[GGA-PBEsol] sodium nitrite [Imm2], uniaxially strained by -0.8% along [010]: V/N = 13 Å³ per atom; vs experimental value: unstrained NaNO2 (Imm2): volume 13.83 Å³/atom (diffraction)
[SevenNet-0+D3(BJ) (machine-learned potential)] YScAlN3 [P3m1]: G_VRH = 95.63 GPa, Hill-averaged Young's modulus = 250.5 GPa, elastic tensor component C11 = 320.5 GPa, elastic tensor component C12 = 162.9 GPa, elastic tensor component C13 = 155.4 GPa, elastic tensor component C33 = 391.8 GPa
[GGA-PBE] cadmium metastannate [C2/m], -3% (001) biaxial strain, out-of-plane dimension fixed: E(ε) − E(0) = 20.42 meV/atom, mean biaxial stress (tension positive) = -7.763 GPa
[EAM (force field)] TaTiMo2 [P2/m]: G_VRH = 84.22 GPa, Hill-averaged Young's modulus = 221.0 GPa, Poisson's ratio (Voigt–Reuss–Hill average) = 0.312, longitudinal acoustic velocity (polycrystalline average) = 5.406 km s⁻¹, transverse elastic wave velocity in the polycrystal = 2.826 km s⁻¹, Debye temperature derived from elastic moduli = 369.3 K
[GGA-PBEsol] ordered InTe0.5Se0.375S0.125, free-standing 2D crystal, +3% in-plane biaxial strain: hole effective mass (harmonic mean over directions) = 1.955 m_0, E(ε) − E(0) = 11.92 meV/atom, mean in-plane stress (σ_xx + σ_yy)/2 (negative in compression) = 1.635 N/m
[r²SCAN] In2Ga3AlAs6 [Cm]: V/N = 25 Å³ per atom
[GGA-PBEsol] Ga6AlAs6Sb [Cm], under biaxial strain of -0.8% in the (001) plane: hole effective mass (harmonic mean over directions) = 0.071 m_0, E(ε) − E(0) = 1.242 meV/atom, mean biaxial stress (tension positive) = -1.021 GPa
[rev-vdW-DF2] CaLaC12 [P4/mmm]: calculated density = 2.725 g/cm^3, mean nearest-neighbor separation = 1.546 Å, a-axis length = 4.362 Å, unit-cell parameter c = 10.35 Å, mean bond length between the Ca site and its 16 nearest neighbours = 2.807 Å
[GGA-PBE] ordered MgS0.25Se0.25Te0.5 [R3m]: V/N = 29 Å³ per atom
[r2SCAN+rVV10] MnNBr [P-6m2], at 4 gigapascals (remark: not the ground state): largest atomic spin magnetic moment = 4.378 Bohr magnetons
[PW91] Li2NaAs [Fm-3m]: theoretical lowest direct band-gap energy E_dir = 1.536 eV
[MACE-MPA-0 (machine-learned potential)] L12 Mg3Sn: V/N = 22 Å³ per atom
[GGA-PBE] MgMnGe [P4/nmm]: DOS near E_F (about ±0.2 eV) = 0.572 states/eV per atom, DOS spin polarization near E_F = -28.28 %, largest atomic spin magnetic moment = 2.198 Bohr magnetons; vs experimental value: ordered moment 3.3 μB (for Mn, give or take 0.1, if the moments lie in the basal plane, at 2 K, by neutron diffraction)
[GGA-PBEsol] L12 TaRh3: DOS near E_F (about ±0.2 eV) = 0.524 states/eV per atom, mean Fermi velocity ⟨v_F⟩ = 5.347 10⁵ m/s, melting point = 2426 K; vs experimental value: melting point 2125 °C (congruent)
[GGA-PBEsol] GeTiCSn [Pmm2], same cell size and shape as GePbCSn: DOS near E_F (about ±0.2 eV) = 0.850 states/eV per atom, mean Fermi velocity ⟨v_F⟩ = 2.394 10⁵ m/s, DOS spin polarization near E_F = 23.31 %, largest atomic spin magnetic moment = 0.330 Bohr magnetons
[GGA-PBEsol] Ag2CdSiSe4 [Ama2]: V/N = 25 Å³ per atom
[DFT-LDA] ScBiAl2O6 [I-42m], at 7.5 gigapascals: theoretical lowest direct band-gap energy E_dir = 2.768 eV
[GGA-PBE] GeSi2N4 [Cc], under biaxial strain of +0.5% in the (010) plane: theoretical bandgap = 3.1 eV
[r2SCAN+rVV10] SnReS4 [P2/m], at 4 gigapascals (remark: doubtful: the average over energy may be far from the value at the Fermi level itself, and can even change the other way): DOS near E_F (about ±0.2 eV) = 0.583 states/eV per atom
[PET-OMat-S (machine-learned potential)] MgAuZn2 [Fm-3m] (remark: without LO-TO splitting): highest Γ-point phonon frequency = 232 cm-1
[PBEsol+D3] indium(III) nitride: theoretical bandgap = 0.0 eV; vs experimental value: band gap 0.7 eV (approximate)
[DFT-LDA] Pb2ZrSnO6 [I4mm]: energy difference ΔE with respect to the Pmm2 ordered configuration = -18.86 meV/atom
[GGA-PBEsol] TiMoN2 [P-3m1]: calculated density = 7.434 g/cm^3, mean nearest-neighbor separation = 2.127 Å, a-axis length = 2.832 Å, unit-cell parameter c = 5.528 Å, mean bond length between the Ti site and its 6 nearest neighbours = 2.113 Å
[DFT-LDA] orthorhombic molybdenum digermanide: DOS near E_F (about ±0.4 eV) = 0.159 states/eV per atom